Calculated properties

Q: What does r2SCAN meta-GGA give for cubic EuNi4Au (F-43m, #216)?
A: The atomic volume is 14.3 Å^3/atom.

Q: What does HSE06 hybrid DFT give for triclinic Ba9Hf7O21(OH)4 (P1, #1)?
A: The calculated Eg^dir is 5.24 eV, the theoretical density is 7.58 g/cm3 and the signed distance to the hull of all other phases (positive above) is 16 meV atom⁻¹.

Q: What does GGA-PBE give for cubic Sc3SiC (Pm-3m, #221)?
A: The atomic volume is 17.3 Å^3/atom.

Task: estimate the r2SCAN+U result for tetragonal KNaCoO3 (I4mm, #107).
Answer: total magnetic moment per atom 0.00 μB/atom

Task: estimate the r2SCAN meta-GGA result for tetragonal LiIrPtGa4 (P4/mmm, #123).
Answer: modulus of elasticity in shear 34.4 GPa and elastic modulus 95 GPa

Q: What does G₀W₀@r2SCAN (with r2SCAN's spin-orbit coupling added) give for orthorhombic Rb2TeSe4 (Cmcm, #63)?
A: The calculated direct QP gap (G₀W₀+SOC) is 1.80 eV and the calculated minimum direct gap minus fundamental gap from G0W0 with spin-orbit coupling is 0.00 eV.

Task: estimate the r2SCAN meta-GGA result for Ru2ZnSi2 (I4/mmm).
Answer: theoretical density 7.04 g/cm3, energy of cohesion 4.94 eV/atom and density of states at the Fermi level 0.142 per eV per atom

Task: estimate the r2SCAN meta-GGA result for tetragonal LaAcAl2O6 (I4/mmm, #139).
Answer: ΔEf -3.60 eV/atom

Q: What does GGA-PBE give for orthorhombic Sr2ZnBi2 (Ibam, #72)?
A: The total magnetic moment per atom is 0.00 μB/atom.

Task: estimate the r2SCAN+D4 result for monoclinic AlSbI6 (C2/m, #12).
Answer: atomic volume 43.8 Å^3/atom
Experimentally, it has a volume of 43.04 Å³/atom (diffraction).

Task: estimate the r2SCAN+rVV10 result for orthorhombic TlBaInThTe5 (Cmc2_1, #36).
Answer: modulus of elasticity in shear 14 GPa and elastic modulus 36 GPa

Task: estimate the r2SCAN meta-GGA result for spinel dimagnesium silicate.
Answer: modulus of elasticity in shear 128.8 GPa and elastic modulus 316 GPa
Measurements on it find a shear modulus of 120 GPa (ringwoodite, 298 K). Measurements on Mg2SiO4 (Pnma) find a Young's modulus of 198 GPa (296 K, from the bulk modulus and Poisson's ratio measured by Chung).